[DFT-LDA] Ge5Si2 (No. 2), neutral germanium-on-silicon antisite (next to 4 Ge), calculated in a cell of 28 atoms: computed widest gap in the density of states around E_F = 0.336 eV, computed E_gap (HOMO-LUMO) = 0.336 eV
[PBE+D3(BJ)] nitratine (nitrate of soda) (No. 167), nitrogen-site germanium, 25% Ge doping: computed widest gap in the density of states around E_F = 2.266 eV, computed E_gap (HOMO-LUMO) = 0.000 eV
[r2SCAN meta-GGA] Pb4Ti2Sb2O13 (No. 44), neutral missing oxygen atom (site 5 of 7), calculated in a cell of 42 atoms: computed widest gap in the density of states around E_F = 1.182 eV, computed E_gap (HOMO-LUMO) = 1.182 eV
[HSE06@PBE] LiNaAg2O2 (No. 15), neutral silver-on-sodium antisite, calculated in a cell of 24 atoms: computed widest gap in the density of states around E_F = 1.942 eV, computed E_gap (HOMO-LUMO) = 1.942 eV
[HSEsol] HfTi3O8 (No. 21): computed widest gap in the density of states around E_F = 3.686 eV, computed E_gap (HOMO-LUMO) = 3.686 eV
[PBEsol0] NaLiNb2O6 (No. 146): computed widest gap in the density of states around E_F = 6.326 eV, computed E_gap (HOMO-LUMO) = 6.326 eV
[HSE06@PBE] zinc blende ZnS (No. 216): computed widest gap in the density of states around E_F = 3.551 eV, computed E_gap (HOMO-LUMO) = 3.551 eV [observed: band gap 3.54 eV (zincblende, 300 K, direct)]
[DFT (PBE)] α-trisilicon tetranitride (No. 159): computed widest gap in the density of states around E_F = 4.662 eV, computed E_gap (HOMO-LUMO) = 4.662 eV [observed: optical gap 5.6 eV (powder, diffuse reflectance edge)]
[PBEsol0] Ba3SnS5 (No. 140), neutral missing sulfur atom (6-fold site), calculated in a cell of 36 atoms: computed widest gap in the density of states around E_F = 3.566 eV, computed E_gap (HOMO-LUMO) = 3.566 eV
[AM05] ZnTe (zinc telluride), zinc-site cadmium, 1 out of 16: computed widest gap in the density of states around E_F = 1.007 eV, computed E_gap (HOMO-LUMO) = 1.007 eV [observed: undoped ZnTe (cubic, F-43m): band gap 2.26 eV (300 K)]
[r2SCAN+rVV10] tetragonal lead(II) titanate, +2% biaxial strain in the (001) plane: computed widest gap in the density of states around E_F = 2.023 eV, computed E_gap (HOMO-LUMO) = 2.023 eV
[AM05] Cd2SeTe (No. 160), neutral missing cadmium atom (next to 3 Se and 1 Te), calculated in a cell of 28 atoms: computed widest gap in the density of states around E_F = 0.691 eV, computed E_gap (HOMO-LUMO) = 0.000 eV
[HSE06 hybrid DFT] Cd5Hg2ZnSe8 (P1), S substituting for Se (site 8 of 8), 1 in 16: computed widest gap in the density of states around E_F = 1.143 eV, computed E_gap (HOMO-LUMO) = 1.143 eV
[PBE+D3(BJ)] SiC (carborundum) (No. 160), +2% biaxial strain in the (111) plane: computed widest gap in the density of states around E_F = 1.311 eV, computed E_gap (HOMO-LUMO) = 1.311 eV [observed: unstrained SiC (2H, P63mc): band gap 3.3 eV (indirect)]
[PBE0] YScInN3 (P3m1): computed widest gap in the density of states around E_F = 2.932 eV, computed E_gap (HOMO-LUMO) = 2.932 eV
[AM05] YGaN2 (P-4m2), Pb substituting for Y, 1 in 8: computed widest gap in the density of states around E_F = 0.539 eV, computed E_gap (HOMO-LUMO) = 0.000 eV
[PBE0@PBE] Li2TaNbO6 (No. 146), neutral tantalum-on-niobium antisite, calculated in a cell of 40 atoms: computed widest gap in the density of states around E_F = 6.178 eV, computed E_gap (HOMO-LUMO) = 6.178 eV
[r2SCAN meta-GGA] MgCdZn2S4 (No. 156), +1.5% biaxial strain in the (0001) plane: computed widest gap in the density of states around E_F = 2.243 eV, computed E_gap (HOMO-LUMO) = 2.243 eV
[WC] layered hexagonal aluminium nitride (No. 194): computed widest gap in the density of states around E_F = 3.632 eV, computed E_gap (HOMO-LUMO) = 3.632 eV [observed: AlN (phase not stated): band gap 6.0 eV (gate dielectric)]
[DFT (PBEsol)] LaYScAlO6 (No. 146), lanthanum-site strontium, 1 out of 4: computed widest gap in the density of states around E_F = 4.507 eV, computed E_gap (HOMO-LUMO) = 0.000 eV
[DFT (PBEsol)] Zn2SSe (No. 160): computed widest gap in the density of states around E_F = 1.424 eV, computed E_gap (HOMO-LUMO) = 1.424 eV
[HSE06 hybrid DFT] Bi2InSbTe6, neutral Bi vacancy (site 1 of 2) in a sheet, 20-atom cell: computed widest gap in the density of states around E_F = 0.504 eV, computed E_gap (HOMO-LUMO) = 0.000 eV
[HSE06@PBE] BiSbTe2 (No. 156), antimony-site indium (site 3 of 3), 1 out of 9 (remark: doubtful: the step to a band edge, which was taken from another method's bands, may not hold here): computed widest gap in the density of states around E_F = 0.352 eV, computed E_gap (HOMO-LUMO) = 0.352 eV
[HSE03] orthorhombic barium silicide, silicon-site gallium (site 1 of 3), 1 out of 16: computed widest gap in the density of states around E_F = 0.426 eV, computed E_gap (HOMO-LUMO) = 0.261 eV, net spin magnetization integrated over the cell = 1 Bohr magnetons, highest spin moment of any atom = 0.087 Bohr magnetons [observed: undoped BaSi2 (orthorhombic BaSi2 type, Pnma): band gap 1.3 eV (300 K, indirect)]